Computed values

BiTe (C2/m) | r2SCAN | ΔHf -0.19 eV per atom [lab value: BiTe (P-3m1): formation enthalpy -34 kJ/mol (298 K, EMF of concentration cells)]
chalcopyrite CdSiSb₂ | r2SCAN | ΔHf 0.01 eV per atom
Rb₃YF₆ (Ia3̄) | r2SCAN+rVV10 | ΔHf -3.56 eV per atom
Ta₆PdBiSe (P4mm) | rev-vdW-DF2 | ΔHf -0.22 eV per atom
Li₂Zr₃N₄ (P6₃mc) | r2SCAN | ΔHf -1.55 eV per atom
MoAsTe₂ (P3̄m1) | optB86b-vdW | ΔHf -0.18 eV per atom
NaGaO2 (R-3m) | r2SCAN+rVV10 | ΔHf -2.10 eV per atom
LaGe (Cmcm) | r2SCAN | ΔHf -0.94 eV per atom
Sr₉Mg₄Sb₉ (Pbam) | r2SCAN | ΔHf -1.11 eV per atom
CsMg6Ti11Cd3ZnB30 (P31m) | PBEsol | ΔHf -0.70 eV per atom
Rb₄CrSe₄ (P4₂/nmc) | r2SCAN+rVV10 | ΔHf -1.16 eV per atom
Bi₄B₆O₁₅ (C2/c) | r2SCAN | ΔHf -2.12 eV per atom
Ru₄SeS₇ (R3̄) | r2SCAN | ΔHf -0.66 eV per atom
Sc₂WO₆ (P4₂/mnm) | r2SCAN+U | ΔHf -3.20 eV per atom
Sr₆Ni₂MnMo₃O₁₈ (P1̄) | r2SCAN | ΔHf -2.58 eV per atom
CaPb2Sb2 (R-3m) | r2SCAN | ΔHf -0.52 eV per atom